Simulation summary

According to revTPSS, trigonal Re2S3Se (P3m1) (lattice fixed to that of W2S3Se) has a density of states within about 0.2 eV of the Fermi energy of 0.753 states/eV per atom, a spin polarisation in the vicinity of the Fermi level of 17.11 % and a largest local spin magnetic moment μ$_{spin}$ of 0.342 μB. At the PET-OMat-S (machine-learned potential) level, TaSbSe5 (I4mm) shows a softest optical mode frequency at q = 0 (negative if unstable) of -28.88 cm-1. According to DFT-PBEsol, hexagonal ordered CdS$_{0.5}$Se$_{0.5}$ (P$\bar{6}$m2, #187) has a mean atomic volume of 21 Å³/atom. According to rev-vdW-DF2, In2AlPAs2 (Imm2) (+1.5% shear strain between [010] and [001]) (remark: doubtful: the gap is so narrow that the bands may be inverted) has a hole eff. mass (directional harmonic avg.) of 0.066 m0. At the DFT-PBE level, K2BrI (P4/mmm) shows a mean atomic volume of 37 Å³/atom. At the DFT-PBE level, In4Te (P-421c) (remark: doubtful: it includes the strain energy of another functional's geometry) shows a ΔE$_f$ of 0.0 eV/atom. According to DFT-PBEsol, rhombohedral TaCo$_3$ (R$\bar{3}$m, #166) (+1.2% biaxial strain parallel to (0001)) has a density of states within about 0.4 eV of the Fermi energy of 1.111 states/eV per atom, a strain-induced change in total energy of 5.469 meV per atom and a half-trace of the in-plane stress tensor (compression negative) of 6.207 GPa. When unstrained TiZn2 (hexagonal, P63/mmc) is measured, a = 5.074, c = 8.227 Å. According to DFT-PBEsol, C14 TiZn2 (P63/mmc) (-3% biaxial strain in the (0001) plane) has an a of 4.832 Å, a cell parameter along the c axis of 8.178 Å, a volumetric mass density of 7.174 g cm⁻³, an average nearest-neighbor distance of 2.540 Å, a smallest first-neighbour distance of titanium of 2.841 Å and a maximum first-shell bond length around titanium of 3.017 Å. According to PBE+D3(BJ), W3NbS8 (P-6m2) has a volumetric mass density of 7.059 g cm⁻³, an average nearest-neighbor distance of 2.421 Å, an a of 3.188 Å, a cell parameter along the c axis of 24.08 Å and an avg. NN distance at the Nb site (6 neighbors) of 2.442 Å. According to rev-vdW-DF2, trigonal PbVCSn (P3m1, #156) has a density of states within about 0.4 eV of the Fermi energy of 0.648 states/eV per atom. Experiment gives WO2 (P21/c) a volume of 11.09 Å³/atom (diffraction). According to rev-vdW-DF2, rutile WO2 (P42/mnm) has a mean atomic volume of 11 Å³/atom. At the DFT-r2SCAN level, tetragonal TiVO$_4$ (I$\bar{4}$m2, #119) (+1.2% biaxial strain parallel to (001)) shows a magnetic moment of 0.2 μ_B/atom.